Calculated properties

CdZn3S4 in Cm, at 12 GPa
functional: GGA-PBE
lowest optical phonon at the zone centre (negative if imaginary): 24.28 cm⁻¹
mean electronic relative permittivity: 5.931
long-wavelength refractive index (mean over directions): 2.436

Ti2CoCu in Pm, in the unit cell of Zr2CoCu
functional: GGA-PBE
density of states within about 0.2 eV of the Fermi level: 1.098 states/eV per atom
mean Fermi velocity: 1.811 10⁵ m/s

BaPbSn2S6 in P4/mmm
functional: SevenNet-l3i5 (machine-learned potential)
remark: without LO-TO splitting
highest zone-center phonon: 302 cm⁻¹

wurtzite CdS in P63mc
functional: revTPSS
calculated band gap: 1.30 eV
experiment: band gap = 2.42 eV